With HSE, we obtain for orthorhombic Bi3NaO4At2 in No. 38 a calculated least direct gap of 2.33 eV, a calculated band gap with spin-orbit coupling of 0.95 eV and a calculated least direct gap with spin-orbit coupling of 1.01 eV. With HSE, we obtain for Tl3FeF6 in P21/c a calculated least direct gap of 4.00 eV and a calculated band gap with spin-orbit coupling of 3.96 eV. With GW (G0W0@HSE06), we obtain for rhombohedral InCdSbS in No. 160 a calculated least direct gap of 0.50 eV, a quasiparticle weight at valence top of 0.72 and a quasiparticle weight at conduction bottom of 0.74. Calculations on cubic ZnN2O6 in No. 205 with HSE yield a calculated least direct gap of 5.57 eV and a calculated band gap with spin-orbit coupling of 5.52 eV. Calculations on hexagonal Zn2CuCa2As3 in No. 194 with r²SCAN yield a calculated least direct gap of 0.37 eV. Calculations on monoclinic NbCs3F7 in No. 8 with HSE yield a calculated least direct gap of 2.20 eV. Calculations on tetragonal U2BaCs2O7 in No. 139 with HSE yield a calculated least direct gap of 3.75 eV. With HSE, we obtain for trigonal CdCuNaS2 in No. 156 a calculated least direct gap of 1.23 eV and a calculated band gap with spin-orbit coupling of 1.18 eV. Calculations on cubic NbAmCrSrO6 in No. 216 with HSE yield a calculated least direct gap of 0.51 eV. With HSE, we obtain for EuBi2O4At in P4/mmm a calculated least direct gap of 1.51 eV. With GW (G0W0@r2SCAN), we obtain for Sb2Se2S in R3m a calculated least direct gap of 0.66 eV, a quasiparticle weight at valence top of 0.75, a quasiparticle weight at conduction bottom of 0.77, a calculated band gap with spin-orbit coupling of 0.54 eV and a calculated least direct gap with spin-orbit coupling of 0.54 eV. As measured, Sb2Se2S (alloy, Pnma) has a band gap of 1.25 eV (nanostructure, optical absorption). With HSE, we obtain for monoclinic BaSO3 in No. 11 a calculated least direct gap of 5.87 eV and a calculated band gap with spin-orbit coupling of 5.85 eV. With HSE, we obtain for Li2MnN2 in P-3m1 a calculated least direct gap of 2.08 eV. Calculations on Li5Fe2(CO3)2(PO4)2 in P1 with HSE yield a calculated least direct gap of 1.22 eV. Calculations on orthorhombic SrAsF10B in No. 62 with HSE yield a calculated least direct gap of 8.02 eV and a calculated band gap with spin-orbit coupling of 8.02 eV. With HSE, we obtain for trigonal CaSrLi2Sb2 in No. 164 a calculated least direct gap of 1.65 eV, a calculated band gap with spin-orbit coupling of 0.84 eV and a calculated least direct gap with spin-orbit coupling of 1.50 eV. With r2SCAN+rVV10, we obtain for rhombohedral Al3Bi5Cl12 in No. 167 a calculated least direct gap of 2.08 eV and a calculated band gap with spin-orbit coupling of 1.64 eV. With HSE, we obtain for triclinic C24H22Na2O12P4 in No. 2 a calculated least direct gap of 3.80 eV and a calculated band gap with spin-orbit coupling of 3.78 eV. With HSE, we obtain for monoclinic LaNI in No. 12 a calculated least direct gap of 1.41 eV, a calculated band gap with spin-orbit coupling of 1.28 eV and a calculated least direct gap with spin-orbit coupling of 1.41 eV. With HSE, we obtain for K3CmSb2O6 in P-3m1 a calculated least direct gap of 3.91 eV and a calculated band gap with spin-orbit coupling of 3.15 eV. Calculations on C30H30N6O4 in P-1 with r2SCAN+rVV10 yield a calculated least direct gap of 0.33 eV. Calculations on triclinic C6H6BBrO2 in No. 2 with HSE yield a calculated least direct gap of 4.57 eV and a calculated band gap with spin-orbit coupling of 4.53 eV. With HSE, we obtain for cubic Ag7AsS6 in No. 198 a calculated least direct gap of 1.50 eV and a calculated band gap with spin-orbit coupling of 1.44 eV. Calculations on Rb2CuNiO4 in Fdd2 with r2SCAN+U yield a calculated least direct gap of 1.30 eV. Calculations on orthorhombic AlGaZnO4 in No. 74 with HSE yield a calculated least direct gap of 5.19 eV and a calculated band gap with spin-orbit coupling of 5.10 eV. Calculations on monoclinic Ca5SrSe6 in No. 12 with HSE yield a calculated least direct gap of 3.67 eV, a calculated band gap with spin-orbit coupling of 2.83 eV and a calculated least direct gap with spin-orbit coupling of 3.58 eV. With HSE, we obtain for monoclinic InK2RbI4 in No. 10 a calculated least direct gap of 3.68 eV, a calculated band gap with spin-orbit coupling of 3.54 eV and a calculated least direct gap with spin-orbit coupling of 3.58 eV. With HSE, we obtain for triclinic C11H18Cl3N2NbO2 in No. 2 a calculated least direct gap of 2.29 eV and a calculated band gap with spin-orbit coupling of 2.27 eV. Calculations on orthorhombic InNiFrF6 in No. 74 with r2SCAN+U yield a calculated least direct gap of 3.79 eV and a calculated band gap with spin-orbit coupling of 3.75 eV. Calculations on trigonal CoZnEu2O2S2 in No. 156 with HSE yield a calculated least direct gap of 0.75 eV. With HSE, we obtain for rhombohedral MgSO3·6H2O in No. 146 a calculated least direct gap of 6.79 eV and a calculated band gap with spin-orbit coupling of 6.58 eV. Calculations on monoclinic NpKO4 in No. 14 with HSE yield a calculated least direct gap of 3.34 eV, a calculated band gap with spin-orbit coupling of 2.71 eV and a calculated least direct gap with spin-orbit coupling of 2.71 eV.